First-principles data

formula  symmetry  case  functional  remark  result  experiment
orthorhombic LaInO3(121) slab  Pnma  -  DFT (r2SCAN)  -  ionization potential 6.01 eV  -
ordered Bi2Se1.5S1.5  Pmc2_1  -  a photodiode's simulation (drift-diffusion, with HSE06's gap and carriers and r2SCAN+rVV10's spectrum)  -  bandwidth (BW) as a photodiode 1.73 GHz; bandwidth-efficiency product 1.65 GHz; J_sat 1133.0 A/cm²; quantum efficiency at a wavelength of 850 nm 96 %  -
Hf2Zr2C3  C2/c  -  DFT (r2SCAN)  -  resistivity ρ at 300 K 22.3 μΩ cm  -
NiRhTeO6  P42nm  -  PBEsol+U  -  piezoelectric d coefficient for hydrostatic loading 0.1 pC/N; minimum principal strain per unit electric field along the polar axis -0.4 pC/N; highest piezoelectric charge constant in shear 5.3 pC/N; maximum thickness-shear mode (TSM) coupling k² 1.4 %  -
Hf3AlN(001) slab  Cmcm  -  DFT (r2SCAN)  -  E_surf 2.11 J/m2  -
Sr2CuO2Br  R-3m  -  hybrid DFT (HSE06)  -  average volume per atom 22.4 Å3/atom  volume = 22.21 Å³/atom (diffraction)
YHf2N3  P-3m1  -  DFT (r2SCAN)  -  average volume per atom 12.4 Å3/atom  -
PbSc4Se3  I4/mmm  -  the Boltzmann equation for a metal (r2SCAN, scaled by Ziman's formula, with PBEsol's spin-orbit correction)  -  phonon-limited resistivity at 77 K from the Ziman formula (r2SCAN, including any spin-orbit correction) 8.27 μΩ cm  -
Ta3SiN  Cmcm  -  r2SCAN, from the optical spectrum  -  plasma frequency of the conduction electrons 3.89 eV  -
LiCd2InTe4  I-42m  -  r2SCAN+rVV10  -  average volume per atom 33.6 Å3/atom  -
Ca4LaTe5  I4/mmm  -  r2SCAN+rVV10  -  bulk modulus B 45 GPa  -
AgMgF3  R-3c  -  r2SCAN+rVV10  -  average volume per atom 11.7 Å3/atom  -
HfTiAl(11-24) slab  P6_3/mmc  -  DFT (r2SCAN)  -  E_surf 2.10 J/m2  -
K2HfF6  P-3m1  -  r2SCAN0, of the electrons alone, at long wavelengths  -  birefringence magnitude 0.010; RI 1.415  K2HfF6 (monoclinic, C2/c): refractive index = 1.449 (single crystal, least principal value)
coloradoite (HgTe)  -  temperature: 300  Boltzmann equation in PBEsol  without scattering by electrons  average phonon thermal conductivity at 300 K from Boltzmann transport with the PBEsol functional 1.89 W m⁻¹ K⁻¹; lowest directional κ_L at 300 K from the PBEsol phonon Boltzmann transport equation 1.89 W m⁻¹ K⁻¹; PBEsol-BTE phonon thermal conductivity anisotropy factor (maximum/minimum) at T = 300 K 1.00  thermal conductivity = 2 W/(m K) (298 K, undoped)
Ni2InNbO6  R3  gap: HSE06, wavelength: 589, thickness: 500  r2SCAN+U with independent particles and HSE06's gap, at 589 nm  -  sub-direct-gap refractive index n(589 nm) 2.217; birefringence Δn at 589 nm for a photon energy below the direct gap 0.066  -